First-principles data

When Bi4TeS2 (R-3m) is measured, the density is 8.1 g/cm³ (joseite).
Q: What does r²SCAN+D4 give for joséite-A (Bi₄TeS₂)?
A: The density is 7.97 g/cm3, the energy relative to competing phases is 64 meV/atom and the electronic DOS g(EF) is 0.06 per eV per atom.

Measurements on Cu2ZnGeS4 (Pmn21) find a smallest direct gap of 2.38 eV (300 K, electrolyte electroreflectance) and a band gap of 2.1 eV (orthorhombic).
Task: estimate the HSE06 result for wurtzite-stannite Cu₂ZnGeS₄ in Pmn2₁, orthorhombic.
Answer: computed smallest direct band-gap energy Eg,dir 1.76 eV and computed Eg^SOC 1.76 eV